Computed values

DFT (LDA) predicts that ScCuSn [P6_3mc] has a density of states within about 0.2 eV of the Fermi level of 0.205 states/eV per atom.

r²SCAN+rVV10 gives Mg2NiN2 [C2/m] a density of states within about 0.2 eV of the Fermi level of 0.146 states/eV per atom.

hybrid DFT (HSE06) predicts that Ga2AlAsSb2 [I-4m2] (-2% uniaxial strain along [110]) has a density of states within about 0.2 eV of the Fermi level of 0.342 states/eV per atom.

DFT (LDA) predicts that fcc Ir [Fm-3m] (+1.6% biaxial strain in the (111) plane, other dimensions held) has a density of states within about 0.2 eV of the Fermi level of 0.992 states/eV per atom, a mean Fermi velocity of 7.412 10⁵ m/s, a Drude plasma energy (mean over directions) of 10.33 eV, a Drude plasma energy (in the basal plane) of 10.33 eV, a Drude plasma energy (along c) of 10.34 eV and a resistivity times mean free path, ρλ (mean over directions) of 3.769 10⁻¹⁶ Ω m². Experiment gives Ir (Fm-3m) a product of resistivity and mean free path of 3.8 10⁻¹⁶ Ω m² (film, 295 K, by Fuchs' model, Fuchs-Sondheimer fit of resistivity against thickness).

SG4 predicts that Al3N2As [I-4m2] (on the lattice of Ga3N2As) has a density of states within about 0.2 eV of the Fermi level of 0.156 states/eV per atom.

r²SCAN+SOC gives NbMo3CN3 [P3m1] a density of states within about 0.2 eV of the Fermi level of 0.309 states/eV per atom.

DFT (r2SCAN) gives Nb8Ag [I4/mmm] (-1% biaxial strain in the (001) plane) a density of states within about 0.2 eV of the Fermi level of 0.923 states/eV per atom, an energy relative to the unstrained cell of 2.658 meV/atom and a mean in-plane stress, positive in tension of -2.485 GPa.

TPSS predicts that PtAu3 [Pmmm] has a density of states within about 0.2 eV of the Fermi level of 0.384 states/eV per atom and a mean Fermi velocity of 7.538 10⁵ m/s.

WC predicts that L12-ordered CrPt3 (-1.5% biaxial strain in the (001) plane) has a density of states within about 0.2 eV of the Fermi level of 1.208 states/eV per atom, a spin polarisation near the Fermi level of 57.58 % and a largest spin moment on one atom of 2.660 μB. Measurements on unstrained CrPt3 (Pm-3m) find an ordered moment of 2.88 μB (for Cr, polarized neutron diffraction).

HSEsol gives CaPtGe [Imm2] (at 4.5 GPa) a density of states within about 0.2 eV of the Fermi level of 0.291 states/eV per atom.

DFT (r2SCAN) gives MnCo2Sn [Fm-3m] (-1.5% uniaxial strain along [110]) a density of states within about 0.2 eV of the Fermi level of 0.419 states/eV per atom, a mean Fermi velocity of 4.956 10⁵ m/s, a spin polarisation near the Fermi level of 21.74 %, a largest spin moment on one atom of 3.449 μB, an energy relative to the unstrained cell of 2.248 meV/atom and a uniaxial stress, positive in tension of -3.673 GPa. In experiments on unstrained MnCo2Sn (L2_1, Fm-3m), the ordered moment is 3.6 μB (for Mn).

DFT (PBEsol) predicts that AgCuAl2 [P6_3mc] (on the lattice of IrCuAl2) has a density of states within about 0.2 eV of the Fermi level of 0.221 states/eV per atom.

hybrid DFT (HSE06) predicts that AlGeTe2 [R-3m] has a density of states within about 0.2 eV of the Fermi level of 0.290 states/eV per atom, a mean Fermi velocity of 9.002 10⁵ m/s, a shear modulus (Hill average) of 33.66 GPa, a Young's modulus (Hill average) of 84.58 GPa, an elastic constant C11 of 97.68 GPa and an elastic constant C12 of 36.25 GPa.

rVV10 predicts that ScGe2GaSe5 [P3m1] has a density of states within about 0.2 eV of the Fermi level of 0.381 states/eV per atom.

optB86b-vdW predicts that SiSTe [R-3m] (-0.75% biaxial strain in the (0001) plane) has a density of states within about 0.2 eV of the Fermi level of 0.384 states/eV per atom, an energy relative to the unstrained cell of 1.313 meV/atom and a mean in-plane stress, positive in tension of -1.316 GPa.

hybrid DFT (HSE06) predicts that Ca2Zn2SiGe [P-6m2] has a density of states within about 0.2 eV of the Fermi level of 0.123 states/eV per atom.

DFT (PBEsol) gives Hf2VIn [P4/mmm] a density of states within about 0.2 eV of the Fermi level of 1.044 states/eV per atom, a mean Fermi velocity of 2.889 10⁵ m/s, a shear modulus (Hill average) of 48.87 GPa, a Young's modulus (Hill average) of 129.3 GPa, an elastic constant C11 of 164.0 GPa and an elastic constant C12 of 108.6 GPa.

DFT (LDA) gives Au2Te2S [C2/m] (remark: doubtful: it relaxed to a cell whose proportions differ from the given one's by over 8%) a density of states within about 0.2 eV of the Fermi level of 0.360 states/eV per atom.

DFT (PBEsol) predicts that Zr2PtPdGe2 [P-6m2] has a density of states within about 0.2 eV of the Fermi level of 0.661 states/eV per atom, a Drude plasma energy (mean over directions) of 4.911 eV, a Drude plasma energy (in the basal plane) of 3.078 eV, a Drude plasma energy (along c) of 7.309 eV, a resistivity times mean free path, ρλ (mean over directions) of 10.09 10⁻¹⁶ Ω m² and a resistivity times mean free path, ρλ (in the basal plane) of 32.02 10⁻¹⁶ Ω m².

DFT (PBEsol) predicts that BaAuZnIn [R3m] has a density of states within about 0.2 eV of the Fermi level of 0.733 states/eV per atom, a mean Fermi velocity of 3.895 10⁵ m/s, a shear modulus (Hill average) of 18.83 GPa, a Young's modulus (Hill average) of 50.02 GPa, an elastic constant C11 of 92.39 GPa and an elastic constant C12 of 45.36 GPa.

hybrid DFT (HSE06) gives Mg3GaC [Pm-3m] a density of states within about 0.2 eV of the Fermi level of 0.289 states/eV per atom, a shear modulus (Hill average) of 43.45 GPa, a Young's modulus (Hill average) of 107.4 GPa, an elastic constant C11 of 131.2 GPa, an elastic constant C12 of 36.07 GPa and an elastic constant C44 of 40.92 GPa.

DFT (PBEsol) gives Y2PdAg [P4/mmm] (+1% biaxial strain in the (110) plane) a density of states within about 0.2 eV of the Fermi level of 0.778 states/eV per atom, an energy relative to the unstrained cell of 1.615 meV/atom and a mean in-plane stress, positive in tension of 1.207 GPa.

MS-B86bl gives RhAl3 [P6_3/mmc] a density of states within about 0.2 eV of the Fermi level of 0.209 states/eV per atom.

rVV10 gives ZrVCSi [P-3m1] (on the lattice of TiVCSi) a density of states within about 0.2 eV of the Fermi level of 0.413 states/eV per atom.